Within MACE-MPA-0 (machine-learned potential), GaAgSe₂ in Pmn2₁ is found to have a cell volume per atom of 26.4 Å³ per atom. When GaAgSe2 (I-42d) is measured, the volume is 24.42 Å³/atom (diffraction). Within r2SCAN, ScF₃ in P6₃/mmc (on the lattice of YF3) (remark: doubtful) is found to have an electron effective mass of 4.42 m_0. Within HSE06, Re₂SiGe in P2₁ is found to have a calculated bandgap of 0.00 eV. CoZrSi₃ in Cmmm was studied in PET-OMat-S (machine-learned potential), where its bulk elastic modulus equals 145 GPa. Within EAM (force field), Ag₄Au₃Mg₂ in C2/m is found to have a cell volume per atom of 17.8 Å³ per atom. CO₂ in P4₂/mnm (started as P41212) was studied in HSE06+D3, where its structural energy difference relative to the Pa3̄ form equals 6.61 meV atom⁻¹. Within HSE06+D3(BJ), MoF₆ in R3̄ is found to have a calculated bandgap of 6.17 eV. BaSe in P6₃mc was studied in HSE06, where its calculated min. direct gap equals 3.111 eV. In experiments on BaSe (NaCl type, Fm-3m), the smallest direct gap is 3.66 eV (single crystal, 2 K, direct gap at X point). TiZrSi in I4/mmm was studied in PET-OMat-S (machine-learned potential), where its formation energy per atom equals -0.77 eV/atom. Within PET-OMAD-S+D3(BJ) (machine-learned potential), BaGeAs₂O₈ in C2/m (-1.6% biaxial strain in the (001) plane) is found to have an E_strained − E_unstrained of 4.007 meV atom⁻¹ and a ⟨σ_∥⟩ (tension positive) of -3.013 GPa. Within LDA, Pt₃Zr₂SSe₉ in Cm is found to have a harmonic mean of the directional hole effective masses of 0.913 m_0. Within r2SCAN, UNa₂O₄ in I4/mmm (remark: without LO-TO splitting) is found to have a maximum zone-center phonon frequency (no LO-TO splitting) of 738 1/cm.